compound; symmetry; case; theory; remark; result; measured
hexagonal close-packed Ti; -; biaxial ε∥ = -0.5%, (0001) plane; MACE-MPA-0 (machine-learned potential); -; "strain-induced change in total energy 0.701 meV atom⁻¹; half-trace of the in-plane stress tensor (compression negative) -1.303 GPa"; -
half-Heusler YPdBi; F-43m; -; PBE; without LO-TO splitting; highest phonon wavenumber at q = 0 (without LO–TO splitting) 152 cm⁻¹; -
delta′-NbN; P63/mmc; -; PBEsol; -; "near-Fermi-level density of states (DOS, window half-width ≈ 0.2 eV) 0.202 states/eV per atom; total energy with respect to the NaCl-type structure -154.7 meV atom⁻¹"; -
zircon-type HfSiO4; -; +2.4% strain applied along the [100] axis; HSE06@PBE; -; calculated Eg^dir 7.501 eV; -
monoclinic CuAu2TeS3I; Cm; -; PBE0; -; calculated Eg^dir 1.911 eV; -
trigonal MgCd2SnO4; P3m1; -; PBE; -; near-Fermi-level density of states (DOS, window half-width ≈ 0.2 eV) 0.071 states/eV per atom; -
33R-SiC; R3m; -; PBEsol; -; "unit-cell edge length a 3.079 Å; lattice parameter c 83.09 Å; density 3.221 g/cm3; mean nearest-neighbor separation 1.885 Å"; "a = 3.08, c = 83.1 Å (33R); SiC (α (6H), P63mc): density = 3.2 g/cm³"
rock-salt NbC; Fm-3m; -; LAK; -; "near-Fermi-level density of states (DOS, window half-width ≈ 0.2 eV) 0.340 states/eV per atom; average Fermi velocity 8.719 10⁵ m/s"; -
WZ InP; -; -; PBE; -; bulk elastic modulus 60 GPa; InP (F-43m): bulk modulus = 71 GPa (from measured elastic constants)
hexagonal ZrFe6Ge6; P6/mmm; -; r2SCAN; -; "near-Fermi-level density of states (DOS, window half-width ≈ 0.4 eV) 0.477 states/eV per atom; spin polarization near the Fermi level -18.39 %; maximum spin magnetic moment on a single atom 2.518 Bohr magnetons"; ordered moment = 1.96 μB (for Fe, 2 K, powder neutron diffraction)
monoclinic K4AgAuP2; C2/m; C2/m atomic arrangement with 100% mixed pairs; PET-MAD-S 1.6 (machine-learned potential); -; volume 27.8 A^3/atom; -
tetragonal FeCo2Ni; P4/mmm; -; LDA; -; "unit-cell edge length a 3.440 Å; lattice parameter c 3.435 Å; density 9.498 g/cm3; mean nearest-neighbor separation 2.430 Å; minimum distance from Fe to its nearest neighbors 2.430 Å; distance from iron to the furthest atom in its first coordination sphere 2.432 Å"; -
rhombohedral ScIn2GaO6; R3; biaxial ε∥ = -2.4%, (0001) plane; SevenNet-l3i5 (machine-learned potential); without LO-TO splitting; highest phonon wavenumber at q = 0 (without LO–TO splitting) 629 cm⁻¹; -
rhombohedral Na3H6TaO7; R3; biaxial ε∥ = +0.8%, (0001) plane; PBEsol; doubtful; harmonic mean of the directional hole effective masses 4.856 m0; -
trigonal Mg3SeTe2; P3m1; biaxial ε∥ = +1%, (0001) plane; PBEsol; -; "strain-induced change in total energy 1.237 meV atom⁻¹; half-trace of the in-plane stress tensor (compression negative) 0.656 GPa"; -
rhombohedral SrCeH6; R-3m; +1.12% [0001]/[1-100] shear strain; PBEsol; doubtful; "near-Fermi-level density of states (DOS, window half-width ≈ 0.2 eV) 0.339 states/eV per atom; spin polarization near the Fermi level 58.06 %"; -
tetragonal TlNaI2; P4/mmm; at the lattice parameters of TlInI2; PBEsol; -; "mean nearest-neighbor separation 3.541 Å; Na-site bond length averaged over the 8 nearest neighbours 3.520 Å"; -
B2 YCu; -; at the lattice parameters of YRh; PBE; doubtful; "near-Fermi-level density of states (DOS, window half-width ≈ 0.2 eV) 0.571 states/eV per atom; average Fermi velocity 5.963 10⁵ m/s"; -
NbTi3O8; C2/m; -; optB86b-vdW; doubtful; near-Fermi-level density of states (DOS, window half-width ≈ 0.4 eV) 0.355 states/eV per atom; -
Li2TaNbO6; R-3; +1% uniaxial strain along [11-20], other dimensions held; PBEsol; doubtful; CBM effective mass 0.60 m0; -
Na2ZrWS4; P-6m2; +1.5% biaxial strain in the (11-20) plane; PBE; -; "near-Fermi-level density of states (DOS, window half-width ≈ 0.2 eV) 0.705 states/eV per atom; strain-induced change in total energy 1.689 meV atom⁻¹; half-trace of the in-plane stress tensor (compression negative) 1.307 GPa"; -
SiO2; Ima2; at 8 GPa; PBEsol; -; volume 12.4 A^3/atom; SiO2 (P3221) at ambient pressure: volume = 13.03 Å³/atom (diffraction)
LuB6; Pm-3m; -; PBEsol; -; calculated VBM–CBM gap 0.00 eV; -
NaI; Fm-3m; +1.6% biaxial strain in the (110) plane; GLLB-SC; -; calculated Eg^dir 6.603 eV; unstrained NaI (rock salt, Fm-3m): band gap = 5.9 eV (mostly low-temperature values)